crystal	symmetry	case	theory	remark	result	measured
rhombohedral Hf2ZrTiN4	R-3m	(11-20) face, 6.3 Å thick	DFT-r2SCAN	doubtful	D(E) averaged from about 0.2 eV below to about 0.2 eV above E_F 0.518 states/eV per atom	-
SrCo4Ge6	-	(001) film, film thickness ~8 Å, plane indexed on the ordered lattice	vdW-DF-C09	-	IP 4.22 eV	-
triclinic CuC2NH2Br	P-1	sheet, 2L	rVV10	-	energy of cleavage 0.33 J/m^2	-
monoclinic FeBi2F8	C2/m	(0 1 0) face, 11.0 Å thick	r²SCAN+rVV10	-	max. atomic spin moment m_s 3.554 μ_B	-
cubic BaSnO3	-	-	HSEsol	-	theoretical widest DOS gap near the Fermi level E_F 2.408 eV; theoretical energy separation between the highest filled and lowest empty states 2.408 eV	band gap 2.99 eV (cubic perovskite, single crystal, 300 K, optical absorption)
trigonal Nb5V3C3N5	P3m1	substitutional Hf on the Nb site (Hf_Nb) (site 1 of 5), 5% Hf doping	DFT-PBEsol	-	D(E) averaged from about 0.4 eV below to about 0.4 eV above E_F 0.532 states/eV per atom	-
tetragonal Mg3ZrPd4	P4/mmm	neutral Pd antisite on the Mg site (Pd_Mg) (8-fold site), 32 atoms/cell	DFT-r2SCAN	-	D(E) averaged from about 0.4 eV below to about 0.4 eV above E_F 0.497 states/eV per atom	-
triclinic SiO2	P1	substitutional Nb on the Si site (Nb_Si) (site 2 of 4), substitution level 1/16	DFT-r2SCAN	-	net magnetic moment of the simulation cell (spin only) 1 μ_B; max. atomic spin moment m_s 0.706 μ_B	-